Calculated properties

chalcopyrite CdGeP2 (I-42d) was studied in DFT-r2SCAN, where its cell volume per atom equals 22.5 Å³ per atom. As measured, it has a volume of 22.15 Å³/atom (diffraction). Within DFT (LDA), CuSn2SbCl8 (P4mm) is found to have a cell volume per atom of 24.7 Å³ per atom. GeSiO4 (I-4m2) was studied in rigid-ion Morse (force field), where its cell volume per atom equals 9.6 Å³ per atom. Within SevenNet-l3i5 (machine-learned potential), HfCoGa (P-62m) (biaxial ε∥ = -3%, (10-10) plane) is found to have a cell volume per atom of 15.1 Å³ per atom. Within DFT-PBE, zirconia (ZrO2) (P3_121) is found to have a cell volume per atom of 25.6 Å³ per atom. Experimentally, ZrO2 (P21/c) has a volume of 11.72 Å³/atom (diffraction). TaVCN (Pmm2) (uniaxial strain ε = +0.75% along [100]) was studied in MACE-MPA-0 (machine-learned potential), where its cell volume per atom equals 10.2 Å³ per atom. Within SevenNet-l3i5 (machine-learned potential), CaLa2TiO6 (R-3) is found to have a cell volume per atom of 13.9 Å³ per atom. Within rigid-ion Morse (force field), diopside (calcium magnesium metasilicate) (biaxial ε∥ = -1%, (001) plane) is found to have a cell volume per atom of 11.1 Å³ per atom. In the lab, unstrained CaMgSi2O6 (C2/c) shows a volume of 10.98 Å³/atom (diffraction). Ba3SnTi2O9 (P4/mmm) was studied in rigid-ion Morse (force field), where its cell volume per atom equals 13.2 Å³ per atom. Within revPBE, germanium dioxide (GeO2) (C222_1) is found to have a cell volume per atom of 17.0 Å³ per atom. In experiments on GeO2 (P42/mnm), the volume is 9.26 Å³/atom (diffraction). C15 HfCo2 (Fd-3m) was studied in SevenNet-0 (machine-learned potential), where its cell volume per atom equals 13.6 Å³ per atom. Measurements on HfCo2 (Fd-3m) find a volume of 13.68 Å³/atom (diffraction). Tb2CrSi3 (P63/mmc) was studied in DFT-PBE, where its cell volume per atom equals 19.3 Å³ per atom.